DFT results

crystal; symmetry; system; lab value; functional; remark; E_vac − E_VBM [eV]
Si₂N₂O; -; (110) film, thickness ≈ 9 Å; -; LAK; -; 6.98
CuAlTe₂; I-42d, #122; (1 1 0) surface plane, 4.2 Å thick; -; GGA-PBEsol; -; 5.47
La₃LuO₆; P3m1, #156; (11-20) surface plane, 3.9 Å thick; -; GGA-PBE; -; 4.23
3R-MoSSe; R3m; sheet, 2 layers; -; r2SCAN+rVV10; doubtful; 4.74
AlIn₂Se₂S; -; sheet; -; r²SCAN; doubtful; 6.21
ilmenite-type MgGeO3; R-3; (11-20) surface, 5.0 Å film; -; GGA-PBEsol; -; 6.88
CdZnSe₂; P3m1, #156; (11-20) surface plane, 10.3 Å thick; -; GGA-PBEsol; -; 5.72
InGa₃P₂As₂; Cm, #8; (0 1 0) surface plane, 8.0 Å thick; -; revPBE+D3(BJ); -; 4.99
GaS; -; neutral S vacancy in a sheet, 36-atom cell; -; PBE+D3; -; 5.82
In₂GaAs₃; I-4m2, #119; (1 0 0) surface plane, 6.3 Å thick; -; HSE03; -; 5.14
ZrSSe; C2/m, #12; sheet, 1-layer; -; HSE06@PBE; -; 6.41
NaSnN; P6₃mc, #186; (11-20) surface plane, 6.6 Å thick; -; GGA-PBEsol; -; 3.43
HfTiO₄; C2/m, #12; (0 0 1) surface plane, 6.5 Å thick; -; r²SCAN; -; 6.98
Si₂CGe; P3m1, #156; (11-20) surface plane, 6.8 Å thick; -; GGA-PBE; -; 4.52
wurtzite CdS; -; (11-20) surface plane, 10.3 Å thick; CdS (P63mc): ionisation energy = 7.26 eV (photoemission); r²SCAN; -; 6.32
MgZn₂S₂Se; P3m1, #156; (11-20) surface plane, 3.9 Å thick; -; PBE0@PBE; -; 7.27
AgCu₂Al₃O₆; C2/m, #12; (1 0 0) surface plane, 12.9 Å thick; -; PBE+D3; -; 5.46
GaAl₄As₅; Imm2, #44; (1 0 0) surface plane, 4.0 Å thick; -; GGA-PBEsol; -; 5.58
Ga₂SeS; P6₃mc, #186; sheet, 3 ML; -; r2SCAN+D3(BJ); doubtful; 6.14
InGaSSe; R3m, #160; sheet, 2 ML; -; PBE+D3(BJ); doubtful; 5.82
3R-GaSe; -; sheet, 1-layer; GaSe (phase not stated): ionisation energy = 5.4 eV; rSCAN; -; 6.12
ScInN2; I41/amd; (001) surface, 4.5 Å film; -; GGA-PBEsol; -; 3.85
InGaAlAs₃; P3m1, #156; (11-20) surface plane, 8.2 Å thick; -; HSE06@PBE; -; 5.47
Li₂Te; -; (111) film, roughly 11 Å in thickness, outermost Li sites occupied by Cu; -; PW91+U; -; 5.34
zinc-blende InSb; F-43m; (110) surface, 11.7 Å film; ionisation energy = 4.84 eV (single crystal, (110) face, 1x1 surface); r²SCAN; -; 4.75
2H-ZnS; -; (10-10) surface plane, 6.7 Å thick; ZnS (phase not stated): ionisation energy = 7.5 eV (photothreshold); GGA-PBEsol; -; 6.06
Al₃P₂As; P3m1, #156; (11-20) surface plane, 7.9 Å thick; -; RPBE+D3; -; 5.54
Mg₂SnSiN₄; I-4, #82; (1 0 0) surface plane, 4.7 Å thick; -; r2SCAN+D3(BJ); -; 4.49
NaSrP; P-62m, #189; (10-10) surface plane, 13.3 Å thick; -; GGA-PBEsol; -; 2.70
KSbO3; R-3; (11-20) surface, 5.4 Å film; -; GGA-PBE; -; 5.91
BaSnPCl; -; sheet; -; GGA-PBEsol; doubtful; 4.95
TiO2; -; (001) film, about 9 Å thick, with Se for the outermost O; -; TPSS; -; 6.74